Formula; Symmetry; System; expt.; Method; Remark; Volume [Å³ per atom]
rhombohedral In1 La1 Te2; R3m, #160; +2% strain applied along the [112̄0] axis; -; PET-MAD-S 1.6 (machine-learned potential); -; 39
tetragonal Cd1 Li1 P1 S4; I4̄, #82; -; -; r2SCAN; -; 24
Li2BaSiO4; I-42m; -; Li2BaSiO4 (P63cm): volume = 12.55 Å³/atom (298 K, diffraction); PBEsol; -; 12
trigonal Ag2 Au1 Sn1; P3m1, #156; -; -; PET-OMat-S (machine-learned potential); -; 20
tetragonal Cl1 H1 In1; I4/mmm, #139; under 4 GPa; -; r2SCAN; doubtful: two programs disagree under PBEsol; 20
tetragonal Mg1 N1 O1 Sc1; P4/mmm, #123; -; -; PBEsol; -; 10
FeCo3Cu2; P2/m; -; -; HISS; -; 12
rhombohedral Bi1 Ga4 N1 P2; R3m, #160; -; -; r²SCAN+SOC; -; 20
hexagonal Ni6 Si4 Ti1; P6̄m2, #187; -; -; PET-OMat-S (machine-learned potential); -; 12
orthorhombic Al1 B2 Ga1 N4; Amm2, #38; -2.25% biaxial strain parallel to (001); -; PBEsol; -; 8
monoclinic Ge1 K2 Mg1 S1 Se3; Cm, #8; -; -; PBEsol; -; 26
monoclinic Mg1 Se4 Te2 Zn5; Cm, #8; -; -; r2SCAN; -; 25